Simulation summary

[HSE06@PBE] ClCsITl [P4mm], (1 1 0) surface plane, film 13.7 angstroms in thickness: ionization potential (IP) = 5.43 eV
[DFT-PBEsol] cubic indium(III) nitride, (1 1 0) surface plane, film 10.6 angstroms in thickness: ionization potential (IP) = 5.25 eV
[PBE0@PBE] Bi2Li2SSe3 [Imm2], (1 0 0) surface plane, film 5.6 angstroms in thickness: ionization potential (IP) = 5.56 eV
[DFT-PBEsol] Nb2AsP [Imm2], (010) surface, 3.4 Å film: ionization potential (IP) = 4.92 eV
[DFT-PBE] zinc-blende GaP [F-43m], (110) surface, 5.8 Å film: ionization potential (IP) = 5.36 eV [measured: ionisation energy 6.01 eV ((110) face)]
[DFT-r2SCAN] AlBN2, 2D form: ionization potential (IP) = 5.53 eV
[DFT-PBEsol] GaInP2 [Pmn21], (1 1 0) surface plane, film 7.1 angstroms in thickness: ionization potential (IP) = 4.45 eV
[DFT-PBEsol] GeO4Sn [Cmmm], (1 0 0) surface plane, film 12.9 angstroms in thickness: ionization potential (IP) = 8.00 eV
[PBEsol+D3(BJ)] θ-aluminum oxide, (1 0 0) surface plane, film 5.8 angstroms in thickness: ionization potential (IP) = 7.14 eV
[DFT (LDA)] GeSi2Sn [R3m], (11-20) surface plane, 6.1 Å layer with hydrogen surface passivation: ionization potential (IP) = 4.84 eV
[RPBE] tetragonal hafnia, (1 0 0) surface plane, film 9.0 angstroms in thickness: ionization potential (IP) = 4.88 eV
[DFT-PBE] KI (potassium iodide) [Fm-3m], (0 0 1) surface plane, film 10.8 angstroms in thickness: ionization potential (IP) = 5.70 eV [measured: KI (Fm-3m): ionisation energy 7.19 eV (photoelectric threshold)]